Simulation summary

MnZnP in P4/nmm by r²SCAN+rVV10 -> volume 14.0 Å³/atom
Mn4Co8Sn3Sb in Pm-3m, no. 221 by DFT-r2SCAN -> largest atomic moment 3.46 μB, magnetisation 1.17 T, size of the spin polarisation at Fermi level 56 %, lead of parallel spins over the best other order 93 meV per magnetic atom; vs observed: Co2MnSn0.75Sb0.25 (alloy, Fm-3m): saturation moment per atom 1.265 μB (5 K, SQUID)
Bi2PtI2 in I4/m, no. 87 by r²SCAN+rVV10 -> theoretical band gap 0.00 eV
SiO2 in P21/c by DFT-PBE -> volume 7.9 Å³/atom; vs observed: SiO2 (P3221): volume 12.56 Å³/atom (diffraction)